Simulation summary

HSE06@PBE run on orthorhombic Zr3SiO8 (Immm), lattice fixed to that of Sn3SiO8 finished: theoretical smallest direct gap = 4.527 eV
DFT-PBE run on trigonal cobalt nickel telluride CoNiTe2 (P-3m1) finished: lattice constant a = 3.972 Å, lattice constant c = 5.289 Å, density = 8.566 g/cm³, mean distance to the nearest neighbour = 2.625 Å, shortest distance from Ni to its first shell of neighbours = 2.644 Å, longest distance from Ni to its first shell of neighbours = 2.677 Å
DFT-PBEsol run on Ti2Nb2VN5 (I4mm), -1% biaxial strain in the (100) plane finished: volume = 9.6 Å³ per atom
SevenNet-0 (machine-learned potential) run on monoclinic Ti3Ni3Al2 intermetallic (Pm), biaxial ε∥ = -1%, (001) plane finished: volume = 13.5 Å³ per atom
DFT-PBEsol run on rhombohedral ordered Ge0.625Si0.375 (R3m), +0.75% strain applied along the [0001] axis finished: lattice constant a = 3.935 Å, lattice constant c = 38.85 Å, density = 4.278 g/cm³, mean distance to the nearest neighbour = 2.406 Å, shortest distance from Si to its first shell of neighbours = 2.403 Å, longest distance from Si to its first shell of neighbours = 2.412 Å
DFT (LDA) run on InGaN2 (P-4m2) finished: bulk modulus = 170 GPa
DFT-PBE run on ilmenite NaSbO3 (R-3), biaxial ε∥ = -1.2%, (0001) plane finished: volume = 13.4 Å³ per atom [measured: unstrained NaSbO3 (R-3): volume = 12.92 Å³/atom (diffraction)]
PET-OMat-S (machine-learned potential) run on rhombohedral CoAu2CdZn4 intermetallic (R-3m) finished: formation energy = -0.06 eV per atom
DFT-PBE run on hexagonal ordered Cs3P0.5As0.5 (P-6m2) (remark: doubtful) finished: density of states within about 0.2 eV of the Fermi level = 0.117 states/eV per atom
DFT-PBE run on tetragonal lead titanium tin oxide Pb2TiSnO6 (P4/mmm), external pressure of 2.5 GPa finished: lattice constant a = 4.039 Å, lattice constant c = 8.022 Å, density = 8.590 g/cm³, mean distance to the nearest neighbour = 2.146 Å, mean distance from the Ti site to its 6 nearest neighbours = 1.989 Å
DFT-PBEsol run on face-centered cubic Pd finished: volume = 14.5 Å³ per atom [measured: volume = 14.71 Å³/atom (diffraction)]
DFT-PBE run on α-quartz GeO2, +1.5% strain applied along the [1-100] axis finished: energy relative to the unstrained cell = 0.438 meV/atom, uniaxial stress, positive in tension = 0.696 GPa
DFT-PBEsol run on TaSbO5 (Cmcm) (remark: without LO-TO splitting) finished: highest zone-center phonon frequency = 966 cm⁻¹
r2SCAN+D3(BJ) run on lithium formate monohydrate (LiCH3O3) finished: mean electron effective mass = 2.88 electron masses
PET-OMat-S (machine-learned potential) run on rhombohedral Ta4OsFe2Ir intermetallic (R-3m), -2.4% strain applied along the [0001] axis finished: energy relative to the unstrained cell = 6.742 meV/atom, uniaxial stress, positive in tension = -5.916 GPa
DFT-PBEsol run on tetragonal InAl2PAs2 (I-4m2), external pressure of 2 GPa (remark: doubtful) finished: mean electron effective mass = 0.33 electron masses
PBE+D3 run on chalcopyrite ZnSiAs2, lattice fixed to that of ZnGeAs2 finished: theoretical band gap = 0.75 eV [measured: unstrained ZnSiAs2 (I-42d): band gap = 1.74 eV]
DFT-PBE run on WMoN2 (P63/mmc), -1.5% biaxial strain in the (0001) plane finished: density of states within about 0.2 eV of the Fermi level = 0.356 states/eV per atom, energy relative to the unstrained cell = 10.62 meV/atom, mean in-plane stress, positive in tension = -11.73 GPa
DFT-HSE06 run on SnSSe, sheet finished: theoretical band gap = 0.78 eV
MS2 run on Hf2SSe3, sheet finished: electron affinity = 5.12 eV
PW91 run on GeSe, sheet finished: ionization potential = 4.74 eV
non-SCC DFTB (tight binding) run on α-quartz SiO2 finished: shear modulus (Hill average) = 35.06 GPa, Young's modulus (Hill average) = 71.42 GPa, energy relative to the P41212 structure = -1.77 meV/atom [measured: shear modulus = 29.47 GPa (quartz, single crystal, effective shear modulus of the quartz crystal microbalance plate, not an isotropic average), Young's modulus = 76 GPa (quartz, single crystal, whisker, along whisker axis)]
DFT-r2SCAN run on tetragonal BaIrAgIn2 intermetallic (I4mm), +0.5% strain applied along the [110] axis finished: lattice constant a = 4.623 Å, lattice constant c = 11.90 Å, density = 8.713 g/cm³, mean distance to the nearest neighbour = 2.866 Å, shortest distance from Ba to its first shell of neighbours = 3.497 Å, longest distance from Ba to its first shell of neighbours = 3.860 Å
MS2 run on trigonal SnGeSi (P3m1) finished: density of states within about 0.2 eV of the Fermi level = 0.015 states/eV per atom
DFT-PBE run on trigonal HfSiC2 (P3m1) finished: volume = 13.2 Å³ per atom
DFT-PBEsol run on hexagonal cadmium indium tin oxide CdIn2SnO6 (P-6m2) finished: volume = 13.8 Å³ per atom
DFT-r2SCAN run on orthorhombic nickel germanide NiGe2 (Cmce), biaxial ε∥ = -1%, (001) plane finished: longest distance from Ge to its first shell of neighbours = 3.081 Å, strain normal to the (001) plane = 0.707 %
DFT-PBE run on orthorhombic ordered Ca0.5Sr0.5TiO3 (Pmm2), biaxial ε∥ = -0.5%, (001) plane finished: mean electron effective mass = 0.68 electron masses
DFT (LDA) run on WMo2ReS8 (P3m1) finished: density of states within about 0.4 eV of the Fermi level = 0.258 states/eV per atom, largest spin moment on one atom = 0.000 μB
DFT (LDA) run on InF3 (Pm-3m), -3% biaxial strain in the (110) plane (remark: doubtful; without LO-TO splitting) finished: highest zone-center phonon frequency = 695 cm⁻¹
GW (G₀W₀@PBE) run on anatase (TiO2) finished: theoretical smallest direct gap = 4.038 eV [measured: smallest direct gap = 3.5 eV (anatase)]
DFT-PBE run on tetragonal Pb4Sb2O (I4/mmm) finished: formation energy = -0.24 eV per atom